Computed values

Within r2SCAN+rVV10, HfSnPtS6 (space group P3m1) (remark: without LO-TO splitting) is found to have an ω_max(Γ) of 367 cm⁻¹.
In2Al2N3P (space group P3m1) was studied in SevenNet-l3i5 (machine-learned potential) (remark: without LO-TO splitting), where its ω_max(Γ) equals 731 cm⁻¹.
VPd2Au (space group P4/mmm) (ε_[100] = +1.5%, uniaxial) was studied in DFT-HSE06 (remark: without LO-TO splitting), where its ω_max(Γ) equals 263 cm⁻¹.
ordered Mg0.4Cd0.6S (space group R3m) (pressure: 1 GPa) was studied in DFT-PBEsol (remark: without LO-TO splitting), where its ω_max(Γ) equals 391 cm⁻¹.
AlZr6Sn (space group P-6m2) was studied in PET-OMAD-S (machine-learned potential) (remark: without LO-TO splitting), where its ω_max(Γ) equals 254 cm⁻¹.
Mg2PbSiAs4 (space group I-4) was studied in DFT-r2SCAN (remark: without LO-TO splitting), where its ω_max(Γ) equals 377 cm⁻¹.
Within B3PW91, cubic perovskite barium metasilicate (space group Pm-3m) (remark: without LO-TO splitting) is found to have an ω_max(Γ) of 536 cm⁻¹.
Within HSE12s, Nb2Pd (space group Fmmm) ((100) plane strained biaxially by -1%) (remark: doubtful: differences from other cells or methods may come from unequal k-meshes, smearings or other settings; without LO-TO splitting) is found to have an ω_max(Γ) of 241 cm⁻¹.
lead telluride (space group P63/mmc) was studied in DFT-PBEsol (remark: without LO-TO splitting), where its ω_max(Γ) equals 108 cm⁻¹. As measured, PbTe (rock salt, Fm-3m) has a highest zone-centre phonon of 18 cm⁻¹ (5 K, optical spectroscopy).
Sc3Pd2Zn3Si (space group P-62m) was studied in DFT-PBEsol (remark: without LO-TO splitting), where its ω_max(Γ) equals 304 cm⁻¹.
Ba2OS (space group R-3m) was studied in DFT (LDA) (remark: without LO-TO splitting), where its ω_max(Γ) equals 301 cm⁻¹.
Within r2SCAN+D3(BJ), niobium disulfide (space group R-3m) (remark: without LO-TO splitting) is found to have an ω_max(Γ) of 402 cm⁻¹. Experimentally, NbS2 (3-layer polytype, R3m) has a highest zone-centre phonon of 450 cm⁻¹ (Raman spectroscopy).
Within BEEF-vdW, Ba2RuRhPb2 (space group P-4m2) (remark: without LO-TO splitting) is found to have an ω_max(Γ) of 148 cm⁻¹.
Within DFT-PBEsol, Rb2AuCuTe2 (space group C2/m) (remark: without LO-TO splitting) is found to have an ω_max(Γ) of 273 cm⁻¹.
Within MACE-MPA-0 (machine-learned potential), Nb3Mo3IrAl (space group R3) (remark: without LO-TO splitting) is found to have an ω_max(Γ) of 266 cm⁻¹.
ScSbS2 (space group C2/c) was studied in SevenNet-0 (machine-learned potential) (remark: without LO-TO splitting), where its ω_max(Γ) equals 335 cm⁻¹.